crystal & symmetry & case & method & remark & result & expt. \\
\hline
Hf4CN3 & Cmmm & - & GGA-PBE & - & electronic density of states near the Fermi level (within about 0.4 eV) 0.263 states/eV per atom & - \\
ScIn$_2$AlO$_6$ & P-6m2 & $\mathrm{N_{O}}$ (next to 3 Al), 1 out of 18 & r²SCAN+D3(BJ) & - & total spin moment m$_s$ of the cell 1 μ_B; maximum local spin moment 0.646 μ_B & - \\
Co$_3$NiSi$_8$ & Cmmm & $\mathrm{V_{Si}}^{0}$ (next to 3 Co and 1 Ni), simulation box of 24 atoms & r²SCAN & - & electronic density of states near the Fermi level (within about 0.4 eV) 0.340 states/eV per atom & - \\
magnesium oxide & - & film, in (001) orientation,, ≈8 Å thick, Mg → Cu substitution at the outermost Mg sites & GGA-PBE & - & electronic density of states near the Fermi level (within about 0.2 eV) 0.513 states/eV per atom & - \\
(100)-oriented LiBGeO$_4$ surface & I-4 & film 6.8 angstroms in thickness & HSE06@PBE & - & calculated energy band gap 5.1 eV & - \\
GeSi$_2$C$_2$Sn & P3m1 & $\mathrm{P_{C}}$ (next to 4 Si), 1 out of 8 & LDA & doubtful: it includes the strain energy of another functional's geometry & ΔE$_{sub}$ -1.2 eV & - \\
Al$_2$NP & R3m & $\mathrm{P_{Al}}^{0}$ (4-fold site), 28-atom supercell, referenced to the pure elements & GGA-PBE & doubtful: it includes the strain energy of another functional's geometry & formation enthalpy 1.9 eV & - \\
(100)-oriented GaAl$_4$P$_5$ surface & I-4m2 & film 7.8 angstroms in thickness & revPBE+D3(BJ) & doubtful: it includes the strain energy of another functional's geometry & γ$_{surf}$ 1.2 J/m^2 & - \\
HfGe$_2$SiO$_8$ & P2 & $\mathrm{V_{Ge}}^{0}$ (site 1 of 2), simulation box of 24 atoms & GGA-PBE & - & total spin moment m$_s$ of the cell 4 μ_B; maximum local spin moment 0.492 μ_B & - \\
Sn3Ge5 & Amm2 & neutral Cu interstitial, 32-atom cell & RPBE & - & electronic density of states near the Fermi level (within about 0.4 eV) 0.132 states/eV per atom & - \\
K4Br3Cl & Im-3m & neutral Br vacancy, 32-atom cell, from the pure elements & GGA-PBEsol & - & formation enthalpy 4.2 eV & - \\
Hf3TiN2 & Cc & Nb substituting for Ti, 1 in 6 & PET-OMat-S (machine-learned potential) & - & ΔE$_{sub}$ 0.4 eV & - \\
Ta2O5 & Pbam & - & revPBE & doubtful: it includes the strain energy of another functional's geometry & formation enthalpy -2.7 eV per atom & Ta2O5 (phase not stated): formation enthalpy -2047 kJ/mol (298 K) \\
Co3PtGeSi3 & R3 & - & MACE-MPA-0 (machine-learned potential) & - & elastic stiffness c44 66.11 GPa & - \\
ZrTiN2 & P-6m2 & (11-20) surface, 9.1 Å film & GGA-PBEsol & - & γ$_{surf}$ 2.8 J/m^2 & - \\
Mg$_3$H$_2$Cl$_4$ & - & film, in (100) orientation,, approximately 7 Å thick, indexed in the ordered unit cell, with Br on the outermost Cl sites & GGA-PBE & - & electron affinity χ 3.0 eV & - \\
Bi$_3$SbTe$_6$ & Cm & - & PBE+D3(BJ) & - & a 20.29 Å; unit-cell edge length b 4.357 Å; length of lattice vector c 7.553 Å; calculated density 7.590 g/cc; mean nearest-neighbour (NN) spacing 3.068 Å; conventional-cell β 97.09 ° & - \\
(110)-oriented CoNiCu surface & I4mm & film 5.3 angstroms in thickness & GGA-PBE & - & work function Φ 4.7 eV & - \\
TiFe & - & (110) film, about 12 Å thick, with Zn for the outermost Fe & LDA & - & electronic density of states near the Fermi level (within about 0.2 eV) 0.835 states/eV per atom & - \\
(0001)-oriented WRh$_3$ surface & P6$_3$/mmc & film 4.3 angstroms in thickness & BLYP & doubtful: it includes the strain energy of another functional's geometry & γ$_{surf}$ 1.5 J/m^2 & - \\
(001)-oriented S-MgCuAl$_2$ surface & - & film 7.0 angstroms in thickness & r²SCAN & - & calculated energy band gap 0.0 eV & - \\
Ca3H2I4 & I4/mmm & (100) surface, 8.9 Å film & r²SCAN & - & ionization potential (IP) 6.6 eV & - \\
(11-20)-oriented AlB2-type hafnium diboride surface & P6/mmm & film 6.3 angstroms in thickness & r²SCAN & - & work function Φ 4.3 eV & HfB2 (P6/mmm): work function 3.54 eV (extrapolated to 0 K from linear high-temperature dependence) \\
B1 rubidium chloride & - & $\mathrm{Cl_{i}}^{0}$, simulation box of 32 atoms & AM05 & doubtful & total spin moment m$_s$ of the cell 1 μ_B & - \\
CdZnCl4 & C2/m & - & PBE+D3(BJ) & - & mean atomic volume 23 A^3/atom & - \\
δ-GaSe & P63mc & sheet, 3 layers & HSE06@PBE & - & electron affinity χ 3.8 eV & GaSe (phase not stated): electron affinity 3.35 eV \\
(010)-oriented FeB-type YPt surface & - & film 6.7 angstroms in thickness & GGA-PBE & - & electronic density of states near the Fermi level (within about 0.2 eV) 0.554 states/eV per atom & - \\
(110)-oriented zinc-blende gallium phosphide surface & - & film 7.8 angstroms in thickness & HSE06@PBE & - & calculated direct band gap 2.567 eV & bulk GaP (F-43m): smallest direct gap 2.78 eV (E0 end point of the alloy series) \\
beta-germanium nitride & - & $\mathrm{Ge_{i}}^{0}$, simulation box of 28 atoms & GGA-PBEsol & doubtful & total spin moment m$_s$ of the cell 0.388 μ_B; maximum local spin moment 0.137 μ_B & - \\
MgCdZnS3 & P3m1 & Se substituting for S (next to 3 Cd and 3 Zn), 1 in 12 & PBE+D3 & doubtful: it includes the strain energy of another functional's geometry & ΔE$_{sub}$ 0.3 eV & - \\
Al2PSb & R3m & (11-20) surface, 10.3 Å film & GGA-PBEsol & - & ionization potential (IP) 5.0 eV & - \\
SrPbHfTiO6 & I-4 & - & LDA & doubtful: it includes the strain energy of another functional's geometry & formation enthalpy -3.2 eV per atom & - \\